formula; symmetry; system; theory; remark; result; observed
w-GaN:(Zn,O) with Zn substituting 4.17% of cations and O substituting 4.17% of anions; -; stress-free, one quasi-random Ga46Zn2N46O2 cell; LDA; not checked against measurements; "cell length a 3.155 angstrom; unit-cell dimension along the c axis 5.143 angstrom"; -
polar orthorhombic (Pca21) ZrO2 with Y on 12.5% of the cation sites and compensating vacancies on 3.12% of the O sites, with the dopants filling adjacent cation planes in turn, normal to the polar phase's a axis; -; stress-free, Zr28Y4O62 cell; LDA; the polar phase is strongly distorted; "cell length a 5.190 angstrom; lattice constant b 5.068 angstrom; unit-cell dimension along the c axis 5.068 angstrom"; -
rutile TiO2 with 2 Lu for Ti and 1 O vacancy in 12 formula units; -; lowest arrangement found, stress-free, space group Pm, the ideal rutile cell's axes a ≤ b; GGA-PBEsol; "not checked against measurements; the rutile cell can't hold a distortion that may lower it"; "a-axis length 4.666 angstrom; lattice parameter b 4.666 angstrom; length of lattice vector c 3.050 angstrom; cell volume per formula unit 33.14 Å^3; maximum lattice angle deviation from 90° 3.6 deg"; -
wurtzite AlN with Sc on 50% of the cation sites; -; stress-free, one quasi-random Al24Sc24N48 cell; HSE; -; "cell length a 3.382 angstrom; unit-cell dimension along the c axis 4.832 angstrom"; -
wurtzite GaN alloyed with Zn and Si at 8.33% and 8.33% of the cation sites, respectively; -; stress-free, one quasi-random Ga40Zn4Si4N48 cell; LDA; not checked against measurements; "cell length a 3.138 angstrom; unit-cell dimension along the c axis 5.123 angstrom"; -
LaNi; Cmcm, #63; axes a < c < b; r²SCAN; -; "cell length a 3.819 angstrom; lattice parameter b 11.046 angstrom; length of lattice vector c 4.315 angstrom"; a = 3.907, b = 10.81, c = 4.396 Å (on the paper's own axes)
RP-phase Sr5Ti4O13; -; (001) film at 0% biaxial strain, space group Ccce, the ideal Ruddlesden-Popper cell's axes a ≤ b; r²SCAN+rVV10; not checked against measurements; "a-axis length 3.893 angstrom; lattice parameter b 3.893 angstrom; length of lattice vector c 35.888 angstrom; cell volume per formula unit 271.91 Å^3; average inter-octahedral bond angle at the shared anions 176.9 deg"; -
wurtzite-type Al0.75Sc0.25N substituted with magnesium on 12.5% of the cation sites and compensating nitrogen vacancies on 4.17% of the nitrogen sites; -; stress-free, one quasi-random Al30Sc12Mg6N46 cell; HSE; not checked against measurements; "cell length a 3.273 angstrom; unit-cell dimension along the c axis 5.001 angstrom"; -
Sr5Al9; R-3m, #166; -; r²SCAN; -; "hexagonal lattice constant a 5.857 angstrom; hexagonal lattice constant c 35.660 angstrom"; -
A15 Mo3Ge; Pm-3n, #223; -; RPBE; -; cell length a 4.9824 angstrom; a = 4.933 Å (A15)
zb-AlN:Ca,Ti with Ca on 16.7% and Ti on 16.7% of cation sites; -; stress-free, one quasi-random Al32Ca8Ti8N48 cell; r²SCAN+rVV10; not checked against measurements; cell length a 4.540 angstrom; -
anatase-type TiO2 with S occupying 1 of the O sites in 8 formula units; -; stress-free, space group P1, the ideal anatase cell's axes a ≤ b; r²SCAN+rVV10; "not checked against measurements; functionals give different space groups"; "a-axis length 3.778 angstrom; lattice parameter b 3.849 angstrom; length of lattice vector c 9.660 angstrom; cell volume per formula unit 35.12 Å^3; maximum lattice angle deviation from 90° 1.0 deg"; -
polar Pca2₁ phase of Hf0.5Zr0.5O2 with 12.5 cat.% Ce; -; (001) film at +2% biaxial strain, one quasi-random Hf14Zr14Ce4O64 cell; GGA-PBEsol; not checked against measurements; "cell length a 5.383 angstrom; lattice constant b 5.189 angstrom; unit-cell dimension along the c axis 5.051 angstrom"; -
wurtzite GaN alloyed with Zn and Ti at 16.7% and 16.7% of the cation sites, respectively; -; (0001) film at 0% biaxial strain, one quasi-random Ga32Zn8Ti8N48 cell; r²SCAN; not checked against measurements; "cell length a 3.217 angstrom; unit-cell dimension along the c axis 5.194 angstrom"; -
AlN (wurtzite), Lu content 33.3% of cation sites; -; (0001) film at -1% biaxial strain, one quasi-random Al32Lu16N48 cell; GGA-PBEsol; not checked against measurements; "cell length a 3.284 angstrom; unit-cell dimension along the c axis 5.160 angstrom"; -
planar-constrained hexagonal h-Al0.67Sc0.33N with 8.33% of the cations replaced by B; -; clamped to the wurtzite phase's (0001) plane at -1% biaxial strain, one quasi-random Al28Sc16B4N48 cell; GGA-PBEsol; not checked against measurements; "cell length a 3.219 angstrom; unit-cell dimension along the c axis 4.620 angstrom"; -